Computed values

hcp Sc (space group P63/mmc) (+1.5% biaxial strain in the (10-10) plane) was studied in r2SCAN meta-GGA, where its lowest q = 0 optical phonon frequency ν$_{opt}$ (minus sign if imaginary) equals 122.6 cm^-1.
Within PET-OMat-S (machine-learned potential), trigonal Pd$_{4}$Cu$_{5}$Sn$_{3}$ (space group P3m1, #156) is found to have an elastic stiffness c11 of 177.8 GPa, an elastic stiffness c12 of 110.3 GPa, an elastic stiffness c13 of 91.79 GPa, an elastic stiffness c33 of 194.4 GPa and an elastic stiffness c44 of 13.12 GPa.
Within r2SCAN meta-GGA, cubic cobalt metal (space group Fm-3m, #225) (+0.5% uniaxial strain along [111]) is found to have a computed band gap E$_{g}$ of 0.00 eV. Experiment gives unstrained Co (A1, Fm-3m) a band gap of 0 eV (metallic, no gap).
Within PET-OMat-S+D3(BJ) (machine-learned potential), tetradymite-type Sb2SeTe2 (space group R-3m) (+1.6% biaxial strain in the (0001) plane) is found to have a volume per atom of 29.6 Å³ per atom. In the lab, unstrained Sb2SeTe2 (R-3m) shows a volume of 30.32 Å³/atom (302 K, diffraction).